We ran r²SCAN+rVV10 on scandium replacing bismuth (Sc_Bi) in Ge2BiSbTe5 in R3m, #160 (1 in 4) and found that its substitution energy E_sub is -2.81 eV. When a (10-10)-oriented surface of SnSiGe2 in P6_3mc, #186 (3.6 Å film, hydrogen-capped) is calculated with PBE, the ionization potential (IP) is 4.80 eV. When HfZrBr8 in P2 is calculated with PBE+D3(BJ), the average volume per atom is 32.2 Å^3/atom. We ran PBE on the (10-10) surface of Ag2In3 in P-3m1 (4.1 Å film) and found that its work function Φ is 3.82 eV. Experiment gives WTe2 (1T', 6-layer polytype) a band gap of 0.06 eV (quantum spin Hall monolayer on bilayer graphene/6H-SiC, scanning tunneling spectroscopy). When a sheet of 2H-WTe2 in P63/mmc (2 layers) is calculated with LDA, the calculated E_gap is 0.96 eV. We ran r²SCAN on oxygen replacing nitrogen (O_N) (site 1 of 4) in Y2Sc5N7 in R-3m, #166 (4.76% O) and found that its a-axis length is 3.267 Å, its unit cell dimension c is 56.02 Å, its average distance from the dopant site to its 6 nearest neighbors is 2.374 Å and its relative change in mean atomic volume is -0.299 %. When a (100)-oriented surface of ZrPtSi2 in Pmn2_1, #31 (8.2 Å film) is calculated with PBE, the density of states within about 0.2 eV of the Fermi energy is 0.375 states/eV per atom. When a neutral vacancy on the molybdenum sublattice (V_Mo) in MoNbN2 in P-6m2, #187 (36-atom cell) is calculated with PBEsol (remark: doubtful), the density of states within about 0.4 eV of the Fermi energy is 0.328 states/eV per atom. When ZnSnSbP in Cc is calculated with r²SCAN, the energy of mixing ΔE_mix (reference states: ZnSnSb2 and ZnSnP2, both in space group I-42d) is 27.10 meV atom⁻¹. In the lab, Zr2CS (P63/mmc) shows a volume of 15.12 Å³/atom (diffraction). When zirconium sulfocarbide MAX phase is calculated with PET-OMat-S (machine-learned potential), the average volume per atom is 15.5 Å^3/atom. When a (110)-oriented surface of KFe2S3 in Cmcm, #63 (6.7 Å film) is calculated with PBEsol (remark: doubtful), the γ_surf is 0.17 J m⁻². We ran PW91 on a (10-10)-oriented surface of HfZr in R-3m, #166 (6.3 Å film) and found that its density of states within about 0.2 eV of the Fermi energy is 1.253 states/eV per atom. When CrTe (P63/mmc) is measured, the saturation moment per atom is 1.2 μB (hexagonal pyrrhotite structure, 0 K). We ran HSE03 on NiAs-type CrTe in P63/mmc and found that its net magnetic moment μ is 2.00 μB/atom. We ran PBEsol on Si4GeC2Sn in P3m1, #156 and found that its density of states within about 0.4 eV of the Fermi energy is 0.152 states/eV per atom and its energy of mixing ΔE_mix (reference states: Si4Ge3Sn and Si4C3Sn, both in space group P3m1) is 103.2 meV atom⁻¹. Experiment gives SnSb (Fm-3m) a volume of 28.79 Å³/atom (diffraction). When rock-salt tin antimonide in Fm-3m, #225 is calculated with PET-OMat-S (machine-learned potential), the average volume per atom is 29.5 Å^3/atom. We ran PBE0@PBE on the neutral hydrogen interstitial (H_i) in alpha-sodium aluminum dioxide (52-atom cell) and found that its calculated largest E_g near the Fermi energy is 3.967 eV, its calculated HOMO-LUMO gap is 3.967 eV, its net spin magnetization integrated over the cell is 1 Bohr magnetons and its largest local spin magnetic moment μ_spin is 0.222 Bohr magnetons. When Al5GaN4P2 in P31m, #157 is calculated with LDA, the average volume per atom is 13.2 Å^3/atom. In the lab, the (110) surface of NiAl (Pm-3m) shows a work function of 4.81 eV (CsCl structure (B2), (110) face, photoemission low-energy cutoff). We ran PBEsol on a (110)-oriented surface of B2 nickel monoaluminide in Pm-3m, #221 (12.3 Å film) and found that its work function Φ is 4.99 eV. When bulk InP (sphalerite, F-43m) is measured, the band gap is 1.35 eV (at Γ). When a (110)-oriented surface of indium monophosphide (14.5 Å film) is calculated with PBE0@PBE, the calculated E_gap is 2.31 eV. When SnSi3 in P3m1, #156 is calculated with PBEsol, the incompressibility is 73 GPa. Experiment gives B (phase not stated) a work function of 4.5 eV (photoelectric). We ran PBE on a (0001)-oriented surface of alpha-rhombohedral elemental boron (8.3 Å film) and found that its work function Φ is 4.86 eV. We ran PBE on Ga2S2Se in Cc, #9 and found that its calculated E_gap is 0.97 eV. When a (010)-oriented surface of GaBAl2As2Sb2 in Cm, #8 (8.0 Å film) is calculated with PBEsol, the electron affinity χ is 4.34 eV. We ran PBE on the (001) surface of NaLuO2 in I41/amd (7.5 Å film) and found that its avg. NN distance r_NN is 2.185 Å and its film thickness (nucleus to nucleus) is 5.663 Å.